Calculated properties

Task: estimate the r²SCAN+U result for Pb2Fe3O6Br (P-1).
Answer: mean atomic volume 17.4 Å^3/atom

Task: estimate the PBE0 result for Rb2PoF6 (I4/m).
Answer: mean atomic volume 28.3 Å^3/atom

Q: What does DFT-PBE give for Pd5TlAs (P4/mmm)?
A: The mean atomic volume is 16.9 Å^3/atom.

Q: What does a learned potential, which relaxed it where DFT didn't give for CsPbVO4 (P-1)?
A: The MLFF-relaxed volume is 18.74 Å^3/atom, the E_form (relaxed and evaluated with an ML potential) is -2.080 eV/atom and the MLIP E_hull (MLIP-relaxed structure) is 27 meV/atom.

Q: What does DFT-PBE give for LiScAl2 (Fm-3m)?
A: The mean atomic volume is 17.9 Å^3/atom.

Task: estimate the BEEF-vdW result for LaYCI2 (R3m).
Answer: mean atomic volume 31.0 Å^3/atom

Task: estimate the DFT (r2SCAN) result for Rh2CoGa (Fm-3m).
Answer: mean atomic volume 13.1 Å^3/atom

In the lab, ZnIn2Se4 (I-4) shows a volume of 26.60 Å³/atom (diffraction).
Q: What does r²SCANh give for the zinc indium selenide ZnIn2Se4 (I-4)?
A: The mean atomic volume is 27.4 Å^3/atom.

Task: estimate the r²SCAN+rVV10 result for LiBe2(BO3)Cl2 (R3).
Answer: calculated density 1.88 g/cc, decomposition energy ΔE_d (compound minus competing phases) 37 meV/atom and E_coh per atom 5.47 eV/atom

Q: What does DFT (r2SCAN) give for the samarium palladium phosphide SmPd2P2 (I4/mmm)?
A: The formation energy per atom is -1.05 eV/atom.

Q: What does PBE+U, of the electrons alone give for the lithium nickel fluoride LiNiF3 (R3c)?
A: The real part of the refractive index is 1.544 and the birefringence magnitude is 0.007.

Experimentally, Rb2MoO4 (C2/m) has a volume of 20.24 Å³/atom (diffraction).
Task: estimate the DFT (r2SCAN) result for Rb2MoO4 (Fd-3m).
Answer: mean atomic volume 19.6 Å^3/atom

Q: What does r²SCAN+U+rVV10 give for Rb2MnCl5 (P4/mmm)?
A: The mean atomic volume is 29.5 Å^3/atom.

Q: What does r²SCAN+U give for FeVO3(OH) (Pmn21)?
A: The formation energy per atom is -1.86 eV/atom.

Task: estimate the HSE06 with spin-orbit coupling result for the lithium calcium silver carbide LiCaAgC4 (P1).
Answer: minimum direct gap minus fundamental gap from HSE06 with spin-orbit coupling 0.18 eV and decrease in the HSE06 bandgap on including SOC 0.06 eV

Q: What does DFT (r2SCAN) give for the titanium nickel osmium phosphide Ti2NiOsP2 (Pmc21)?
A: The formation energy per atom is -1.04 eV/atom.

Q: What does DFT-PBE give for the strontium calcium ruthenium oxide Sr2CaRuO6 (P21/c)?
A: The mean atomic volume is 13.9 Å^3/atom.

Q: What does DFT (r2SCAN) give for K4V2O7 (C2/m)?
A: The calculated density is 2.73 g/cc, the decomposition energy ΔE_d (compound minus competing phases) is -14 meV/atom and the E_coh per atom is 4.98 eV/atom.

Q: What does DFT (r2SCAN) give for K2SrBe2F8 (R-3m)?
A: The shear modulus μ is 22 GPa and the elastic modulus (E) is 59 GPa.

Q: What does DFT (r2SCAN) give for SrGe6 (Cmcm)?
A: The magnetic moment is 0.00 μB per atom.

Q: What does DFT (r2SCAN) give for the barium strontium molybdenum oxide BaSrMo2O6 (P4/mmm)?
A: The shear modulus μ is 87 GPa and the elastic modulus (E) is 225 GPa.

Q: What does DFT (r2SCAN) give for KTl (Pm-3m)?
A: The calculated density is 5.43 g/cc, the decomposition energy ΔE_d (compound minus competing phases) is 165 meV/atom, the E_coh per atom is 1.49 eV/atom and the total DOS at the Fermi energy is 0.76 per eV per atom.

Task: estimate the hybrid DFT (HSE06) result for the strontium lutetium niobium oxide Sr2LuNbO6 (I4mm).
Answer: calculated bandgap energy 4.50 eV

Task: estimate the r²SCAN+rVV10 result for the potassium tantalum sulfide KTaS3 (Cmc21).
Answer: magnetic moment 0.00 μB per atom

Task: estimate the G0W0 with spin-orbit coupling result for LuOF (R-3m).
Answer: calculated bandgap energy 7.04 eV

When BiCuS2 (Pnma) is measured, the density is 6.38 g/cm³ (emplectite).
Q: What does r²SCAN+rVV10 give for emplectite BiCuS2?
A: The calculated density is 6.48 g/cc, the decomposition energy ΔE_d (compound minus competing phases) is -3 meV/atom and the E_coh per atom is 3.58 eV/atom.

Q: What does DFT-PBE give for SrSiH8 (I-4m2)?
A: The magnetic moment is 0.00 μB per atom.

Task: estimate the DFT-PBE result for RbPF6 (C2/c).
Answer: calculated density 2.83 g/cc, decomposition energy ΔE_d (compound minus competing phases) -187 meV/atom and E_coh per atom 4.19 eV/atom

Task: estimate the r²SCAN+rVV10 result for the rubidium potassium vanadium hydride RbKV2H6 (P-6m2).
Answer: magnetic moment 0.00 μB per atom

Q: What does r²SCANh give for the lanthanum copper selenide LaCu3Se3 (R-3)?
A: The magnetic moment is 0.00 μB per atom.

When TiF2 (phase not stated) is measured, the density is 3.79 g/cm³ (powder, 298 K).
Task: estimate the r²SCAN+U result for TiF2 (Fm-3m).
Answer: calculated density 4.15 g/cc and decomposition energy ΔE_d (compound minus competing phases) -98 meV/atom

In experiments on Ba2P2O7 (Pnma), the volume is 16.36 Å³/atom (296 K, diffraction).
Task: estimate the DFT-PBE result for Ba2P2O7 (C2/m).
Answer: mean atomic volume 17.2 Å^3/atom